Crystal; Symmetry; observed; Method; Result
CdCu2S4Si; I-42m; -; r2SCAN; "high-frequency relative permittivity 6.80; frequency of the softest optical mode at the Brillouin-zone center 60 1/cm; highest zone-centre phonon wavenumber with the longitudinal-optical (LO) correction 535 1/cm"
Ca2HfO4; Pbam; -; r2SCAN; "high-frequency relative permittivity 3.74; frequency of the softest optical mode at the Brillouin-zone center 77 1/cm; highest zone-centre phonon wavenumber with the longitudinal-optical (LO) correction 665 1/cm; frequency of the softest polar mode 90 1/cm; birefringence in the static limit 1.28"
K2NiF4-type barium orthostannate; -; -; r²SCAN0; "high-frequency relative permittivity 3.63; frequency of the softest optical mode at the Brillouin-zone center 94 1/cm; highest zone-centre phonon wavenumber with the longitudinal-optical (LO) correction 695 1/cm"
lithium zinc phosphide (LiZnP); F-43m; -; HSEsol; "high-frequency relative permittivity 8.43; frequency of the softest optical mode at the Brillouin-zone center 243 1/cm; highest zone-centre phonon wavenumber with the longitudinal-optical (LO) correction 432 1/cm"
AlGd3S6; Cmc2_1; -; HSE06, on the structure from r²SCAN; high-frequency relative permittivity 5.53
double perovskite AlCa2O6Ta; -; -; r²SCANh; "high-frequency relative permittivity 3.84; frequency of the softest optical mode at the Brillouin-zone center 108 1/cm; highest zone-centre phonon wavenumber with the longitudinal-optical (LO) correction 865 1/cm"
O8SiZr3; I-42m; -; r2SCAN; "high-frequency relative permittivity 4.62; frequency of the softest optical mode at the Brillouin-zone center 131 1/cm; highest zone-centre phonon wavenumber with the longitudinal-optical (LO) correction 926 1/cm; mean infrared-active phonon frequency 201 1/cm"
BiO4Sc; P2/c; -; HSE06; "high-frequency relative permittivity 4.70; frequency of the softest optical mode at the Brillouin-zone center 120 1/cm; highest zone-centre phonon wavenumber with the longitudinal-optical (LO) correction 722 1/cm"
ordered Mg0.75Zn0.25S; P-43m; -; r2SCAN; "high-frequency relative permittivity 4.13; frequency of the softest optical mode at the Brillouin-zone center 110 1/cm; highest zone-centre phonon wavenumber with the longitudinal-optical (LO) correction 425 1/cm; mean infrared-active phonon frequency 312 1/cm"
K6O7Ti2; P2_1/c; -; HSE06; "high-frequency relative permittivity 2.55; frequency of the softest optical mode at the Brillouin-zone center 9 1/cm; highest zone-centre phonon wavenumber with the longitudinal-optical (LO) correction 848 1/cm"
WSiO5; C2/c; -; HSE06; "high-frequency relative permittivity 3.98; frequency of the softest optical mode at the Brillouin-zone center -236 1/cm; highest zone-centre phonon wavenumber with the longitudinal-optical (LO) correction 1160 1/cm"
Ba4Pt3O9; P1; -; r²SCAN0; "high-frequency relative permittivity 4.40; frequency of the softest optical mode at the Brillouin-zone center 47 1/cm; highest zone-centre phonon wavenumber with the longitudinal-optical (LO) correction 688 1/cm"
n = 2 Ruddlesden–Popper O7Sr3Ti2; -; electronic permittivity 4.7 (powder, infrared reflectivity fit); r²SCANh; "high-frequency relative permittivity 4.61; frequency of the softest optical mode at the Brillouin-zone center 87 1/cm; highest zone-centre phonon wavenumber with the longitudinal-optical (LO) correction 754 1/cm"
defect chalcopyrite cadmium thiogallate; I-4; electronic permittivity 6.2 (along c, 300 K); r2SCAN; "high-frequency relative permittivity 5.36; frequency of the softest optical mode at the Brillouin-zone center 83 1/cm; highest zone-centre phonon wavenumber with the longitudinal-optical (LO) correction 390 1/cm; mean infrared-active phonon frequency 162 1/cm"
MgMo2O4; Fd-3m; -; HSE06, on the structure from r²SCAN+U+rVV10; high-frequency relative permittivity 4.97
barium metatantalate (BaTa2O6); Pbam; -; r²SCANh; "high-frequency relative permittivity 4.30; frequency of the softest optical mode at the Brillouin-zone center 51 1/cm; highest zone-centre phonon wavenumber with the longitudinal-optical (LO) correction 864 1/cm"
InLa3Te6; Pnnm; -; r2SCAN; high-frequency relative permittivity 11.44
kesterite-type Ag2GeS4Zn; -; -; r²SCANh; "high-frequency relative permittivity 5.93; frequency of the softest optical mode at the Brillouin-zone center 33 1/cm; highest zone-centre phonon wavenumber with the longitudinal-optical (LO) correction 406 1/cm"
Ba4O10Ti3; I4/mmm; -; r2SCAN; "high-frequency relative permittivity 5.36; frequency of the softest optical mode at the Brillouin-zone center -204 1/cm; highest zone-centre phonon wavenumber with the longitudinal-optical (LO) correction 652 1/cm"
La3Ga5GeO14; P3; -; r2SCAN; "high-frequency relative permittivity 3.81; frequency of the softest optical mode at the Brillouin-zone center 36 1/cm; highest zone-centre phonon wavenumber with the longitudinal-optical (LO) correction 772 1/cm; mean infrared-active phonon frequency 49 1/cm"
BiSbSe2Te; R3m; BiSbSe2Te (alloy, R-3m): electronic permittivity 35 (in the basal plane, infrared reflectance and interference fringes); r2SCAN; high-frequency relative permittivity 21.27
MgCdO2; R-3m; -; HSEsol; "high-frequency relative permittivity 3.96; frequency of the softest optical mode at the Brillouin-zone center 165 1/cm; highest zone-centre phonon wavenumber with the longitudinal-optical (LO) correction 619 1/cm"
CuO8W2Zn; P-1; -; HSE06, on the structure from r²SCAN; high-frequency relative permittivity 4.73
spinel zinc indate; -; -; r²SCAN0; "high-frequency relative permittivity 3.69; frequency of the softest optical mode at the Brillouin-zone center 84 1/cm; highest zone-centre phonon wavenumber with the longitudinal-optical (LO) correction 631 1/cm"
Ga2Se5; C2/m; -; r2SCAN; high-frequency relative permittivity 8.78
Ge3Os2; P-4c2; -; r2SCAN; "high-frequency relative permittivity 20.96; frequency of the softest optical mode at the Brillouin-zone center -20 1/cm; highest zone-centre phonon wavenumber with the longitudinal-optical (LO) correction 340 1/cm"
strontium pyrotantalate (Sr2Ta2O7); Cmcm; -; r²SCANh; "high-frequency relative permittivity 3.94; frequency of the softest optical mode at the Brillouin-zone center 5 1/cm; highest zone-centre phonon wavenumber with the longitudinal-optical (LO) correction 894 1/cm"
LiBiF4; I41/a; -; PBE0; "high-frequency relative permittivity 2.67; frequency of the softest optical mode at the Brillouin-zone center 96 1/cm; highest zone-centre phonon wavenumber with the longitudinal-optical (LO) correction 537 1/cm"
aluminum antimonide (AlSb); -; electronic permittivity 10.24 (cubic); r2SCAN; "high-frequency relative permittivity 10.20; frequency of the softest optical mode at the Brillouin-zone center 315 1/cm; highest zone-centre phonon wavenumber with the longitudinal-optical (LO) correction 334 1/cm"
F6GaLiMg; P4_2nm; -; r²SCAN0; "high-frequency relative permittivity 1.99; frequency of the softest optical mode at the Brillouin-zone center 81 1/cm; highest zone-centre phonon wavenumber with the longitudinal-optical (LO) correction 645 1/cm"
tetragonal spinel manganese orthotitanate; -; -; HSE06, on the structure from r²SCAN+U; high-frequency relative permittivity 4.57
ordered Mg0.2Zn0.8Te; I-4; -; HSEsol; "high-frequency relative permittivity 6.90; frequency of the softest optical mode at the Brillouin-zone center 62 1/cm; highest zone-centre phonon wavenumber with the longitudinal-optical (LO) correction 270 1/cm"